PET-OMat-S (machine-learned potential) run on Ag1 Al3 Co1 Pt1 (P4mm, no. 99) finished: formation energy = -0.53 eV/atom
r²SCAN run on Al1 Cu1 Rh2 (P4/mmm, no. 123) finished: density of states within about 0.2 eV of the Fermi level = 0.957 states/eV per atom, mean Fermi velocity = 2.845 10⁵ m/s
GGA-PBEsol run on 2H-CuInO2 (P63/mmc) finished: volume = 13.7 Å³/atom; vs expt.: CuInO2 (R-3m): volume = 13.60 Å³/atom (diffraction)
GGA-PBEsol run on Hg2 Se3 Zn1 (P3m1, no. 156) (remark: without LO-TO splitting) finished: highest zone-center phonon frequency = 213 cm-1
GGA-PBEsol run on Al2 Cu1 Ru1 (P4/mmm, no. 123) finished: lowest optical phonon at the zone centre (negative if imaginary) = 144.7 cm⁻¹, resistivity from phonons at 300 K (in the basal plane) = 8.645 μΩ cm, resistivity from phonons at 300 K (along c) = 11.23 μΩ cm, electron-phonon coupling constant λ = 0.315, electrons' mean free path at 300 K = 15.45 nm
GGA-PBEsol run on Al1 Ga1 In1 N3 (P3m1, no. 156), -1.6% biaxial strain in the (0001) plane finished: elastic constant C33 = 388.9 GPa, elastic constant C44 = 63.19 GPa, energy relative to the unstrained cell = 7.853 meV/atom, mean in-plane stress, positive in tension = -6.143 GPa, Poisson's ratio (Hill average) = 0.307, longitudinal speed of sound in a polycrystal = 7.125 km/s
GGA-PBEsol run on Ga1 In1 N3 Sc1 (P3m1, no. 156) (remark: without LO-TO splitting) finished: highest zone-center phonon frequency = 619 cm-1
GGA-PBE run on fluorite-type strontium chloride, -1.5% uniaxial strain along [111] finished: volume = 29.3 Å³/atom; vs expt.: unstrained SrCl2 (Fm-3m): volume = 28.30 Å³/atom (diffraction)